When Ru11Ni (space group #25) is calculated with r2SCAN, the calculated bandgap is 0.00 eV.
We ran PBE on PdSnSe (space group P213) and found that its calculated bandgap is 0.00 eV.
When Pb5SnSe6 (space group #10) (+0.8% biaxial strain in the (010) plane) is calculated with HSE06, the calculated bandgap is 0.43 eV.
When Au5Pb2O6 (space group #162) is calculated with revPBE, the calculated bandgap is 0.00 eV.
When Sr3AsSb (space group #221) is calculated with HSE06, the calculated bandgap is 0.79 eV.
When In4Al2P3Sb3 (space group #8) (+3.6% uniaxial strain along [100]) is calculated with LAK, the calculated bandgap is 0.35 eV.
When Cd4Si3GeN8 (space group #1) (on the lattice of Zn4Si3GeN8) is calculated with WC, the calculated bandgap is 2.21 eV.
When Ag6Al5InO12 (space group #162) is calculated with RPBE, the calculated bandgap is 1.43 eV.
When GaAlO3 (alloy, R-3c) is measured, the band gap is 6.45 eV (film, XPS energy-loss onset). We ran HSE06@PBE on GaAlO3 (space group #146) (+1.5% biaxial strain in the (0001) plane) and found that its calculated bandgap is 4.98 eV.
As measured, AgI (P63mc) has a band gap of 2.8 eV (wurtzite, 300 K). When wurtzite silver iodide is calculated with HSEsol, the calculated bandgap is 2.38 eV.
Experiment gives Si0.5Ge0.5 (alloy, amorphous) an optical gap of 1.43 eV (film, hydrogenated a-Si,Ge:H, about 50 at.% Ge, magnetron sputtered, Tauc plot). When wurtzite SiGe (space group P63mc) is calculated with LDA, the calculated bandgap is 0.32 eV.
We ran PBEsol on Y2PtZn (space group #123) (+1% biaxial strain in the (001) plane, other dimensions held) and found that its calculated bandgap is 0.00 eV.
When Li2HfWO6 (space group #146) (+4.5% shear strain between [0001] and [1-100]) is calculated with HSE06@PBE, the calculated bandgap is 4.88 eV.
We ran LAK on TaNbN2 (space group Pc) and found that its calculated bandgap is 0.79 eV.
Measurements on unstrained RbBr (Fm-3m) find a band gap of 7.7 eV (single crystal). When B1 rubidium bromide (+2% biaxial strain in the (001) plane, other dimensions held) is calculated with PBE+D3(BJ), the calculated bandgap is 4.31 eV.
We ran PBE+D3(BJ) on Fe4STe3 (space group #25) and found that its calculated bandgap is 0.00 eV.